Calculated properties

ordered AlSe0.75S0.25 (space group P3m1); r2SCAN+D4; calculated E_g: 1.5 eV
14H-SiC, +1.5% biaxial strain in the (10-10) plane; HSE06@PBE; calculated E_g: 2.5 eV [experiment: unstrained SiC (phase not stated): band gap = 3.3 eV]
RbMnSb (rubidium manganese antimonide) (space group P4/nmm); DFT-PBE; calculated E_g: 0.9 eV
ZrAgSi2 (zirconium silver silicide) (space group P4/nmm); DFT-PBEsol; calculated E_g: 0.0 eV
Mo3NbS8 (molybdenum niobium sulfide) (space group P-6m2); DFT (LDA); calculated E_g: 0.0 eV
alpha-berlinite (AlPO4), +1% biaxial strain in the (0001) plane; PBE+D3(BJ); calculated E_g: 5.5 eV [experiment: unstrained AlPO4 (phase not stated): optical gap = 8.1 eV]
intermetallic PdPtSn8 (space group C222), +3% uniaxial strain along [100], other dimensions held; DFT-PBE; calculated E_g: 0.0 eV
WSSe (space group P-3m1); HSE06@PBE; calculated E_g: 1.2 eV [experiment: WSSe (P3m1): optical gap = 1.89 eV (film, 1 layer, 4 K, reflectance contrast and photoluminescence)]
HfSn3Se8 (hafnium tin selenide) (space group I-42m); DFT-r2SCAN; calculated E_g: 0.0 eV
stannite Cu2HgSiTe4 (space group I-42m); DFT-PBEsol (remark: doubtful: the gap is so narrow that the bands may be crossed or inverted); calculated E_g: 0.0 eV
PbTi2SiO6 (space group P4mm); DFT-HSE06; calculated E_g: 1.0 eV
BiSbSTe2, 2D sheet; HSEsol; calculated E_g: 1.2 eV
Sr2PNbO6 (space group P4/mmm); DFT-PBEsol; calculated E_g: 0.0 eV
In5ScN6 (indium scandium nitride) (space group P31m), on the lattice of In5AlN6; DFT (LDA); calculated E_g: 0.8 eV
CoNiGe2 (cobalt nickel germanide) (space group Pmc21), +2% biaxial strain in the (100) plane; DFT-PBEsol; calculated E_g: 0.0 eV
YAl4BN6 (space group P3m1); HSE06@PBE; calculated E_g: 3.8 eV